DFT results

MAX-phase Ti2CGe, pressure: 6 GPa / GGA-PBEsol / basal-plane resistivity due to electron-phonon scattering at room temperature: 13.19 uOhm cm / phonon contribution to the c-axis resistivity at room temperature: 14.96 uOhm cm / e-ph coupling constant: 0.276 / electron mean free path (EMFP) at room temperature: 10.19 nm [expt.: Ti2CGe (211 MAX phase, P63/mmc) at ambient pressure: resistivity = 30 μΩ cm (300 K)]
W2CSi (space group P-6m2, no. 187) / GGA-PBE / average volume per atom: 12.7 Å³/atom
Sr2ZnN2 (space group I4/mmm, no. 139) / GGA-PBEsol / K0: 72 GPa
MgTe (space group Fm-3m, no. 225) / PBE+D3 / formation energy per atom: -0.85 eV atom⁻¹ [expt.: MgTe (phase not stated): formation enthalpy = -50 kcal/mol, or -1.08 eV/atom (298 K)]
lithium niobite (LiNbO2) / GGA-PBEsol / lowest Γ-point phonon frequency excluding acoustic modes (imaginary reported as negative): 70.31 cm^-1
Al2NP (space group R3m) / PET-MAD-S 1.6+D3(BJ) (machine-learned potential) / K0: 124 GPa
ordered Cd0.5Zn0.5S (space group P-4m2, no. 115) / rev-vdW-DF2 / harmonic mean of the directional hole effective masses: 0.301 m_e
wurtzite GeC, -1% equibiaxial strain in (0001) / mBJ / computed Eg: 3.15 eV
rock-salt ScSe (space group Fm-3m) / GGA-PBEsol (remark: without LO-TO splitting) / ω_max(Γ): 246 cm^-1
rhombohedral Al4C3 / PET-OMAD-S (machine-learned potential) / average volume per atom: 11.5 Å³/atom [expt.: volume = 11.42 Å³/atom (diffraction)]
TiNbAl2 (space group I-4m2, no. 119) / GGA-PBEsol / K0: 136 GPa
rock-salt TiC / AM05 / N(E) within ~0.2 eV of EF: 0.152 states/eV per atom / mean Fermi speed: 5.569 10⁵ m/s / isotropically averaged Drude plasma energy: 3.551 eV / mean ρ0 × λ over crystal directions: 24.04 10⁻¹⁶ Ω m²
ordered Mg0.25Zn0.75O (space group Pm-3m, no. 221) / GGA-PBEsol / D_calc: 6.108 g/cc / nearest-neighbor distance averaged over all atoms: 2.130 Å / lattice parameter a: 4.260 Å / average distance from Mg to its 6 nearest neighbors: 2.130 Å / average distance from Zn to its 6 nearest neighbors: 2.130 Å
Sc2NiPdSb2 (space group P-4m2, no. 115) / GGA-PBEsol / average volume per atom: 19.6 Å³/atom
ScCu (space group Pm-3m, no. 221), cell parameters taken from YCu / GGA-PBEsol / nearest-neighbor distance averaged over all atoms: 2.968 Å / avg. NN distance at the Sc site (8 neighbors): 2.968 Å
Pt, +2.4% equibiaxial strain in (001) / GGA-PBEsol / intrinsic resistivity at 300 K: 9.4 uOhm cm [expt.: unstrained Pt (Fm-3m): resistivity = 10 μΩ cm (293 K, wire)]
BAl3As4 (space group R3m) / PET-OMAD-S (machine-learned potential) / K0: 77 GPa
Ga2AlN3 (space group P3m1, no. 156), +2% equibiaxial strain in (0001) / GGA-PBEsol / out-of-plane strain ε⊥ for the (0001) orientation: -0.813 %
Nb2CP (space group P6_3/mmc, no. 194) / GGA-PBEsol / intrinsic resistivity at 300 K: 15.5 uOhm cm
3C-SiC, pressure: 8 GPa / GGA-PBE / Hill-averaged shear modulus GH: 193.9 GPa / Young's modulus E in the Hill approximation: 459.6 GPa / elastic modulus C11: 415.0 GPa / elastic modulus C12: 157.2 GPa / elastic modulus C44: 255.1 GPa [expt.: SiC (3C, F-43m) at ambient pressure: Young's modulus = 440 GPa; SiC (cubic, F-43m) at ambient pressure: C11 = 390 GPa, C12 = 142 GPa; SiC (zinc blende (3C, beta), F-43m) at ambient pressure: C44 = 256 GPa (quoted earlier experiment); SiC (β, cubic, F-43m) at ambient pressure: shear modulus = 168.3 GPa]
Ga3Pt (space group Pm-3n, no. 223) / r²SCAN / formation energy per atom: -0.24 eV atom⁻¹
δ′-NbN (space group P63/mmc) / GGA-PBEsol / average volume per atom: 10.4 Å³/atom [expt.: volume = 10.55 Å³/atom (diffraction)]
kotulskite (PdTe), +0.75% equibiaxial strain in (0001) / GGA-PBEsol / intrinsic resistivity at 300 K: 21.5 uOhm cm [expt.: unstrained PdTe (NiAs-type hexagonal, P63/mmc): resistivity = 61.7 μΩ cm (single crystal, 300 K, four-probe resistivity)]
rock-salt RbI (space group Fm-3m, no. 225) / GW (G0W0 from PBE) / computed minimum vertical band gap: 5.958 eV [expt.: band gap = 6.1 eV (rocksalt)]
CaGe (space group Cmcm, no. 63) / GGA-PBEsol / N(E) within ~0.2 eV of EF: 0.438 states/eV per atom / mean Fermi speed: 4.244 10⁵ m/s / Hill-averaged shear modulus GH: 36.79 GPa / Young's modulus E in the Hill approximation: 88.96 GPa / Poisson's ratio from the Hill-averaged bulk and shear moduli: 0.209 / polycrystalline longitudinal elastic wave velocity vl: 5.068 km s⁻¹
KLiTe (space group P4/nmm, no. 129) / GGA-PBEsol / lowest Γ-point phonon frequency excluding acoustic modes (imaginary reported as negative): 68.46 cm^-1 / κl,avg (300 K): 2.203 W m-1 K-1 / κL perpendicular to c at room temperature: 2.640 W m-1 K-1 / lattice thermal conductivity parallel to c (300 K): 1.330 W m-1 K-1 / lattice thermal conductivity (κxx + κyy + κzz)/3 at room temperature with one isotope per element: 2.289 W m-1 K-1
Ir, +3% equibiaxial strain in (001) / optB88-vdW / average volume per atom: 15.1 Å³/atom [expt.: unstrained Ir (Fm-3m): volume = 14.15 Å³/atom (diffraction)]
α-Ti (space group P6_3/mmc, no. 194) / rSCAN / N(E) within ~0.2 eV of EF: 0.874 states/eV per atom / mean Fermi speed: 3.234 10⁵ m/s
rhombohedral NaN3, initial symmetry R-3m / GGA-PBEsol / elastic modulus C44: -0.52 GPa
B2 SbIn / SevenNet-0 (machine-learned potential) (remark: without LO-TO splitting) / ω_max(Γ): 50 cm^-1 [expt.: SbIn (F-43m): highest zone-centre phonon = 179.5 cm⁻¹ (300 K, THz-TDS and far-FTIR reflectivity)]
ordered Mg0.5Zn0.5O (space group P3m1, no. 156) / GGA-PBEsol / formation energy per atom: -2.10 eV atom⁻¹
HgBe2S3 (space group P3m1, no. 156) / GGA-PBEsol / θD from the mean sound velocity: 354.3 K